Computed values

Q: What does ωB97X give for trigonal SrSc₂TiO₆ (P3̄m1)?
A: The calculated minimum direct energy gap is 8.520 eV.

Q: What does v2-sregTM give for famatinite-type In₀.₂₅Ga₀.₇₅N?
A: The calculated minimum direct energy gap is 1.122 eV.
In experiments on In0.25Ga0.75N (alloy, wurtzite, P63mc), the band gap is 2.71 eV (film, spectroscopic ellipsometry).

Q: What does hybrid DFT (HSE06) give for MgTe (Fm-3m)?
A: The calculated minimum direct energy gap is 3.029 eV.
As measured, MgTe (zincblende, F-43m) has a band gap of 3.4 eV (direct, low temperature).

Q: What does HISS give for orthorhombic TaNb₂N₅ (Cmc2₁)?
A: The calculated minimum direct energy gap is 2.554 eV.

Q: What does HISS give for trigonal ZrTi₂S₅Se (P3m1)?
A: The calculated minimum direct energy gap is 0.894 eV.

Q: What does TPSS give for rhombohedral MgGa₄As₄Se (R3m)?
A: The calculated minimum direct energy gap is 0.445 eV.

Q: What does DD-RSH-CAM+SOC give for orthorhombic SrNbNO₂ (Ima2)?
A: The calculated minimum direct energy gap is 3.341 eV.
Experimentally, SrNbNO2 (alloy, I4/mcm) has a band gap of 1.9 eV (optical absorption edge).

Task: estimate the TPSSh result for half-Heusler TiRhBi.
Answer: calculated minimum direct energy gap 2.017 eV